First-principles data

With r²SCAN, we obtain for Nb4VC4 (space group #87) (fixed Nb4ZrC4 cell) a mean distance to the nearest neighbour of 2.121 Å and a mean distance from the V site to its 4 nearest neighbours of 2.225 Å.

With GGA-PBEsol, we obtain for ordered Hf0.5Ti0.5O2 (space group #129) a volume of 9.9 Å³ per atom.

With PET-OMat-S (machine-learned potential), we obtain for SrAu5 (space group P6/mmm) a formation energy of -0.47 eV per atom.

Calculations on RbSc5Te8 (space group C2/m) with r²SCAN yield a shortest distance from Rb to its first shell of neighbours of 3.918 Å and a longest distance from Rb to its first shell of neighbours of 4.196 Å.

Calculations on Mg2CoO3 (space group #71) with SevenNet-0 (machine-learned potential) (remark: not the ground state) yield a shear modulus (Hill average) of 55.35 GPa, a Young's modulus (Hill average) of 147.8 GPa, a highest zone-centre vibration of the computed cell of 531.9 cm⁻¹, a Poisson's ratio (Hill average) of 0.335, a longitudinal speed of sound in a polycrystal of 7.074 km/s and a transverse speed of sound in a polycrystal of 3.522 km/s.

Calculations on vacancy-ordered double perovskite Cs2TeBr6 with DD-r2SCANH yield a calculated band gap of 3.68 eV. When Cs2TeBr6 (Fm-3m) is measured, the optical gap is 2.2 eV (optical).

Calculations on coesite (SiO2) with G0W0+BSE yield a reflectance at 589 nm of 5.412 %, a refractive index at 589 nm of 1.606, a refractive index at 193 nm of 1.757 and an extinction coefficient at 193 nm of 0.000. In experiments on it, the refractive index is 1.599 (coesite, monoclinic, at 589 nm).

With vdW-DF3-opt2, we obtain for YSn2 (space group #63) a volume of 25.8 Å³ per atom.

Calculations on YGa2 (space group I41/amd) with r2SCAN+SOC yield a formation energy of -0.77 eV per atom. As measured, YGa2 (P6/mmm) has a formation enthalpy of -204 kJ/mol (give or take 0.024, by direct synthesis calorimetry).

Calculations on GaCl3 (space group #2) with rev-vdW-DF2 yield an onset of strong absorption (10 per μm) of 4.493 eV, a reflectance at 589 nm of 9.401 %, a refractive index at 589 nm of 1.884, an extinction coefficient at 589 nm of 0.000, a refractive index at 193 nm of 2.524 and an extinction coefficient at 193 nm of 0.674.

With mBEEF, we obtain for Ca2HfBiO6 (space group P21/c) (remark: doubtful: it includes the strain energy of another functional's geometry) a formation energy of -2.79 eV per atom.

With r²SCAN, we obtain for Zr2Fe2Ir4CoNi3Ga4 (space group #42) a magnetic moment of 0.48 μB per atom.

Calculations on YSc2InC (space group P4/mmm) with r²SCAN yield a formation energy of -0.79 eV per atom.

With r²SCAN, we obtain for Zr2Ni12Si7 (space group #147) (-1.2% (11-20) biaxial strain) a lattice constant c of 3.502 Å, a density of 7.096 g/cm³, a mean distance to the nearest neighbour of 2.307 Å, a shortest distance from Ni to its first shell of neighbours of 2.239 Å, a longest distance from Ni to its first shell of neighbours of 2.744 Å and a strain normal to the (11-20) plane of 1.190 %.

With PET-OMat-S (machine-learned potential), we obtain for Mn2Au4Pd3 (space group #12) (remark: not the ground state) a formation energy of -0.21 eV per atom.

With r2SCAN+SOC, we obtain for Heusler InMnAu2 a magnetic moment of 1.04 μB per atom.

With r²SCAN, we obtain for SrSnTi2O6 (space group #146) (fixed SrSnHf2O6 cell) a hole mass (harmonic mean over directions) of 1.228 m_e, a shear modulus (Hill average) of 21.19 GPa, a Young's modulus (Hill average) of 50.05 GPa, an elastic constant C11 of 132.9 GPa and an elastic constant C12 of 50.37 GPa.

With GGA-PBEsol, we obtain for Co8Al (space group I4/mmm) a volume of 10.6 Å³ per atom.

With GLLB-SC, we obtain for Bi4Sb2Se3 (space group #164) an electron effective mass of 0.11 electron masses.

With HSE, we obtain for Hf2TaVS8 (space group P3m1) a calculated band gap of 0.00 eV.

Calculations on wurtzite-derived BeSiN2 (+1.5% (001) biaxial strain) with HSE yield a lattice constant a of 5.036 Å, a lattice constant b of 5.814 Å, a lattice constant c of 4.638 Å, a density of 3.185 g/cm³, a mean distance to the nearest neighbour of 1.751 Å and a shortest distance from Si to its first shell of neighbours of 1.745 Å. In experiments on BeSiN2 (Pna21), a = 2.869, c = 4.668 Å (mean value; basic cell, superstructure ignored, on the paper's own axes). In experiments on unstrained BeSiN2 (Pna21), the density is 3.24 g/cm³ (298 K, X-ray).

Calculations on SiGe4 (space group R-3m) (+2% biaxial strain in the (11-20) plane) with GGA-PBEsol yield a calculated band gap of 0.00 eV. In the lab, unstrained Ge0.8Si0.2 (alloy, Fd-3m) shows a band gap of 0.86 eV (single crystal).

With GGA-PBEsol, we obtain for MoRuSi (space group #187) a bulk modulus of 270 GPa.

With r²SCAN, we obtain for tetragonal ZrOS a shear modulus (Hill average) of 93.60 GPa, a Young's modulus (Hill average) of 239.3 GPa, an elastic constant C11 of 296.2 GPa, an elastic constant C12 of 134.4 GPa and an elastic constant C13 of 117.6 GPa.